First-principles data

DFT (r2SCAN) gives P2S8 (P1) an atomic volume of 26.3 Å³/atom.

DFT (r2SCAN) gives orthorhombic K₂CuCd₂O₂(CO₃)₂ (Cmce, orthorhombic) an atomic volume of 12.2 Å³/atom.

DFT (PBE) gives trigonal RuPd₂ (P-3m1, trigonal) an atomic volume of 14.8 Å³/atom.

DFT (r2SCAN) gives monoclinic CmBO₃ (P2₁, monoclinic) an atomic volume of 12.3 Å³/atom.

DFT (r2SCAN) gives Sr4Ta2O9 (P321) an atomic volume of 15.0 Å³/atom.

r2SCAN+rVV10 predicts that Rb3Ca2Br6F (I4/mmm) has an atomic volume of 34.5 Å³/atom.

DFT (r2SCAN) gives orthorhombic Na₃CuTe₂ (Ibam, orthorhombic) an atomic volume of 27.8 Å³/atom.

r2SCAN+rVV10 predicts that orthorhombic silver copper sulfide (Cmcm, orthorhombic) has an atomic volume of 18.5 Å³/atom. When it is measured, the volume is 18.00 Å³/atom (diffraction).